Computed values

formula, symmetry, system, experimental value, theory, remark, result
K2BrI, "P4/mmm, No. 123", -, -, DFT (PBEsol), -, formation energy from the elements -1.72 eV per atom
Co3PO4F3, R3, -, -, DFT (PBE), -, D_calc 3.329 g cm⁻³; average nearest-neighbor distance 1.772 angstrom; lattice parameter a 11.92 angstrom; c-axis lattice parameter 4.000 angstrom; average nearest-neighbor distance at the 4-coordinate Co site 2.030 angstrom
WMoSe2Te2, "P3m1, No. 156", -, -, GLLB-SC, -, theoretical lowest direct bandgap 1.346 eV
zirconium titanium nitride (Zr4TiN5), "R-3m, No. 166", -, -, DFT (PBEsol), -, theoretical band gap 0.00 eV
cadmium zinc chloride (CdZnCl4), -, sheet, -, optB88-vdW, "doubtful: the pseudopotential, basis or grid may have caused an error", lowest zone-center optical phonon frequency (negative if imaginary) -150.9 1/cm
magnesium bismuth oxide (MgBi2O5), "Cmcm, No. 63", under an applied pressure of 3 GPa, -, DFT (PBE), doubtful: the cell isn't fully relaxed, electronic density of states near the Fermi level (within about 0.4 eV) 0.320 states/eV per atom
Zr3Ge3N8, "R3, No. 146", -2% (0001) biaxial strain, -, DFT (r2SCAN), -, energy difference ΔE with respect to the unstrained lattice 8.094 meV per atom; average in-plane stress (σxx + σyy)/2 (tensile > 0) -5.138 GPa
TiPdPt2Si3Ge, Pm, -2.25% uniaxial strain along [001], -, DFT (PBEsol), -, mean atomic volume 15.3 Å³/atom
1T-hafnium disulfide, "P-3m1, No. 164", +1.5% (0001) biaxial strain, -, GW (G₀W₀@PBE), -, theoretical lowest direct bandgap 2.929 eV
bromine trifluoride, "Cmc2_1, No. 36", -, volume = 16.07 Å³/atom (diffraction), SevenNet-l3i5+D3(BJ) (machine-learned potential), -, mean atomic volume 15.6 Å³/atom
In3GaSe2S2, "R3m, No. 160", +0.8% (0001) biaxial strain, -, MACE-MPA-0+D3(BJ) (machine-learned potential), -, energy difference ΔE with respect to the unstrained lattice 1.101 meV per atom; average in-plane stress (σxx + σyy)/2 (tensile > 0) 0.795 GPa
scandium indium nitride (Sc3InN4), "R-3m, No. 166", -, -, DFT-LDA, doubtful: it includes the strain energy of another functional's geometry, formation energy from the elements -1.73 eV per atom
AsGa2AlN4, "Pm, No. 6", -, -, DFT (PBEsol), -, D_calc 5.232 g cm⁻³; average nearest-neighbor distance 1.907 angstrom; lattice parameter a 5.334 angstrom; unit-cell parameter b 3.129 angstrom; c-axis lattice parameter 5.690 angstrom; cell angle beta (conventional cell) 96.30 degrees
NbMo2ReS8, -, "sheet, +3% biaxial strain in its plane", -, hybrid DFT (HSE06), -, theoretical band gap 1.14 eV
cadmium manganese selenide (Cd4MnSe5), "R3m, No. 160", under an applied pressure of 2 GPa, -, DFT (PBEsol), -, lattice parameter a 4.228 angstrom; c-axis lattice parameter 51.43 angstrom; D_calc 5.629 g cm⁻³; average nearest-neighbor distance 2.567 angstrom; minimum first-shell coordination distance d_min of Mn 2.466 angstrom; longest Mn bond length in the first coordination shell 2.520 angstrom
3C-silicon carbide, -, -, "smallest direct gap = 5.8 eV (3C, X5v-X1c critical point transition, assigned with band calculation, reflectivity)", DFT (r2SCAN), -, theoretical lowest direct bandgap 5.061 eV
InGa2ScN4, P-42m, +2% uniaxial strain along [100], -, GLLB-SC, -, theoretical band gap 3.06 eV
Ga2AlAs3, P3m1, on the lattice of Ga2AlP3, -, DFT (PBE), -, mh* (harmonic average over directions) 0.182 m0
Ag4OS, P-43m, -, -, MACE-MPA-0 (machine-learned potential), -, mean atomic volume 22.5 Å³/atom
RbVFeO6, Imma, -, -, PET-OMat-S (machine-learned potential), -, bulk modulus K 84 GPa
Co-Ag-Cu compound CoAg2Cu, "P2/m, No. 10", +1.6% (010) biaxial strain, -, EAM (force field), -, energy difference ΔE with respect to the unstrained lattice 4.940 meV per atom; average in-plane stress (σxx + σyy)/2 (tensile > 0) 3.362 GPa
cesium chromium oxide (Cs6Cr2O5), "Cm, No. 8", -, -, DFT (PBE), -, lattice parameter a 7.722 angstrom; unit-cell parameter b 12.28 angstrom; c-axis lattice parameter 7.577 angstrom; D_calc 4.617 g cm⁻³; average nearest-neighbor distance 2.394 angstrom; cell angle beta (conventional cell) 100.6 degrees
rubidium magnesium scandium nitride (RbMgScN2), "P-4m2, No. 115", -, -, DFT (PBE), -, mh* (harmonic average over directions) 1.566 m0; GH 18.57 GPa; Young's modulus (Voigt–Reuss–Hill average) 49.09 GPa; second-order elastic constant C11 119.3 GPa; second-order elastic constant C12 50.50 GPa
ZrGeO4, P-4m2, -, -, DFT (PBEsol), -, formation energy from the elements -2.42 eV per atom